First-principles data

Within DFT (r2SCAN), RbSb in P2_12_12_1 is found to have a lattice parameter a of 7.263 Å, a unit-cell edge length b of 7.412 Å and a unit cell dimension c of 12.919 Å. In the lab, RbSb (P212121) shows a = 7.315, b = 7.197, c = 12.815 Å (on the paper's own axes).

Within LAK, Zr5Sn3 in P6_3/mcm is found to have a lattice parameter a of 8.635 Å and a unit cell dimension c of 5.887 Å. As measured, it has a = 8.46, c = 5.78 Å (D8_8 type, single crystal, X-ray diffraction).

half-Heusler HfCoSb in F-43m was studied in r2SCANh, where its lattice parameter a equals 6.010 Å. Experiment gives it a = 6.038 Å.

YCu2 in Imma was studied in DFT (PBEsol), where its lattice parameter a equals 4.226 Å, its unit-cell edge length b equals 6.722 Å and its unit cell dimension c equals 7.243 Å. Experimentally, it has a = 4.308, b = 6.891, c = 7.303 Å (diffraction, on the paper's own axes).

Cr2GeC MAX phase in P6_3/mmc was studied in vdW-DF2, where its lattice parameter a equals 3.044 Å and its unit cell dimension c equals 12.183 Å. In the lab, it shows a = 2.954, c = 12.08 Å (MAX phase).

Within DFT (r2SCAN), cubic Tl2O3 is found to have a lattice parameter a of 10.604 Å. Measurements on it find a = 10.59 Å (D5_3 (bixbyite type), diffraction).

Within RPBE, Na3MoO4Cl in P4/nmm is found to have a lattice parameter a of 7.761 Å and a unit cell dimension c of 5.526 Å. Experiment gives Na3MoO4Cl (P4/nmm) a = 7.494, c = 5.341 Å (296 K, diffraction).

Pb2MnO4 in P-42_1c was studied in r2SCAN0, where its lattice parameter a equals 12.835 Å and its unit cell dimension c equals 5.079 Å. In the lab, it shows a = 12.773, c = 5.142 Å (diffraction).

La10OSe14 in I4_1/acd was studied in r2SCAN+D4, where its lattice parameter a equals 15.946 Å and its unit cell dimension c equals 21.091 Å. In the lab, it shows a = 15.92, c = 21.065 Å (293 K, diffraction).

Within PBE+D3, Bi3FeMo2O12 in C2/c (remark: D3 may have made this false) is found to have a lattice parameter a of 16.938 Å, a unit-cell edge length b of 11.700 Å, a unit cell dimension c of 5.294 Å and a β of 107.70 °.

zincblende HgTe was studied in DFT (PBE), where its lattice parameter a equals 6.650 Å. As measured, HgTe (F-43m) has a = 6.463 Å (zincblende, 300 K).

C14 CaMg2 was studied in vdW-DF3-opt2, where its lattice parameter a equals 6.203 Å and its unit cell dimension c equals 9.936 Å. When it is measured, a = 6.271, c = 10.17 Å.

Ni3S2 in R32 was studied in hybrid DFT (HSE06), where its lattice parameter a equals 5.674 Å and its unit cell dimension c equals 7.035 Å. Experimentally, it has a = 5.746, c = 7.134 Å (heazelwoodite, rhombohedral).

GdPt in Pnma was studied in LAK, where its lattice parameter a equals 7.302 Å, its unit-cell edge length b equals 4.569 Å and its unit cell dimension c equals 5.711 Å. As measured, GdPt (Pnma) has a = 7.164, b = 4.458, c = 5.574 Å (diffraction, on the paper's own axes).

tetragonal spinel LiZnNbO4 in P4322 was studied in B3LYP, where its lattice parameter a equals 6.128 Å and its unit cell dimension c equals 8.464 Å. In the lab, it shows a = 6.079, c = 8.401 Å (spinel-type, tetragonal, powder).

CrCl2 in Pnnm was studied in revPBE+D3 (remark: D3 may have made this false), where its lattice parameter a equals 5.726 Å, its unit-cell edge length b equals 6.408 Å and its unit cell dimension c equals 3.403 Å. Measurements on CrCl2 (Pnnm) find a = 5.974, b = 6.624, c = 3.488 Å (diffraction, on the paper's own axes).

Within rVV10, C15 HfZn2 in Fd-3m is found to have a lattice parameter a of 7.371 Å. Experimentally, it has a = 7.32 Å (diffraction).

Within SCAN, K2S in Fm-3m is found to have a lattice parameter a of 7.369 Å. When it is measured, a = 7.406 Å (cubic).

PtTe in R-3m was studied in vdW-DF3-opt2, where its lattice parameter a equals 3.988 Å and its unit cell dimension c equals 20.134 Å. In the lab, it shows a = 3.958, c = 19.819 Å (295 K, powder X-ray diffraction).

Within PBE0, hcp Gd is found to have a lattice parameter a of 3.676 Å and a unit cell dimension c of 5.960 Å. In the lab, it shows a = 3.634, c = 5.784 Å (hcp, 293 K, X-ray diffraction).

Within r2SCAN+rVV10, Pb3(B3O7)(NO3) in Pnma is found to have a lattice parameter a of 10.262 Å, a unit-cell edge length b of 7.917 Å and a unit cell dimension c of 11.056 Å. Experimentally, it has a = 10.348, b = 7.891, c = 11.212 Å (293 K, diffraction, on the paper's own axes).

Within optB88-vdW, HoAu3 in Pmmn is found to have a lattice parameter a of 5.028 Å, a unit-cell edge length b of 6.184 Å and a unit cell dimension c of 5.122 Å. Experimentally, it has a = 4.966, b = 6.06, c = 5.086 Å (diffraction, on the paper's own axes).

AlB2-type TiB2 in P6/mmm was studied in vdW-DF3-opt2, where its lattice parameter a equals 3.022 Å and its unit cell dimension c equals 3.210 Å. As measured, it has a = 3.03 Å.

Within r2SCAN+D4, Sm4GaSbS9 in Aea2 is found to have a lattice parameter a of 13.651 Å, a unit-cell edge length b of 14.023 Å and a unit cell dimension c of 14.250 Å. When it is measured, a = 13.64, b = 13.983, c = 14.166 Å (293 K, diffraction, on the paper's own axes).

Within PBE+U, spinel Na2WO4 is found to have a lattice parameter a of 9.251 Å. Experiment gives Na2WO4 (Fd-3m) a = 9.122 Å (cubic spinel, ceramic, 300 K, powder XRD).

Within AM05, ErSi2 in P6/mmm is found to have a lattice parameter a of 4.055 Å and a unit cell dimension c of 3.785 Å. In the lab, it shows a = 3.799, c = 4.089 Å (AlB2 type).

hexagonal MnPtGa was studied in rev-vdW-DF2, where its lattice parameter a equals 4.325 Å and its unit cell dimension c equals 5.476 Å. Experiment gives it a = 4.334, c = 5.583 Å (single crystal, 300 K, single-crystal X-ray diffraction).

alpha-ThSi2-type LaSi2 was studied in PBE0, where its lattice parameter a equals 4.398 Å and its unit cell dimension c equals 13.453 Å. In experiments on it, a = 4.28 Å (ThSi2 type).

Hg7InS6Cl5 in P-1 was studied in PBE0, where its lattice parameter a equals 7.573 Å, its unit-cell edge length b equals 10.926 Å, its unit cell dimension c equals 14.082 Å, its lattice angle α equals 110.43 °, its β equals 106.80 ° and its γ equals 91.68 °.

Within AM05, C15 TaV2 is found to have a lattice parameter a of 7.044 Å. In experiments on it, a = 7.16 Å (MgCu2 type, neutron diffraction).

Within MS2, Tl4Nb2S11 in P-1 is found to have a lattice parameter a of 7.909 Å, a unit-cell edge length b of 9.015 Å, a unit cell dimension c of 13.226 Å, a lattice angle α of 72.62 °, a β of 89.20 ° and a γ of 85.17 °.

Cs2AgVS4 in Fddd was studied in r2SCAN0, where its lattice parameter a equals 5.888 Å, its unit-cell edge length b equals 14.111 Å and its unit cell dimension c equals 24.394 Å. Experimentally, it has a = 5.846, b = 13.943, c = 24.241 Å (diffraction, on the paper's own axes).